Crystal  Symmetry  Case  observed  Theory  Calculated band gap Eg [eV]
orthorhombic Ga2NP  Pmn21  -  -  rev-vdW-DF2  0.0
orthorhombic Na2MgBrClI2  Immm  -  -  RS-DDH  5.3
alpha-stannous sulfide  -  (100) in-plane biaxial strain of +3%  unstrained SnS (Pnma): band gap 1.1 eV  DFT-r2SCAN  1.5
tetradymite (Bi2Te2S)  -  -3% axial strain in the [11-20] direction  unstrained Bi2Te2S (R-3m): band gap 0.22 eV (polycrystal, from the Seebeck coefficient against temperature)  DD-r2SCANH+SOC  0.2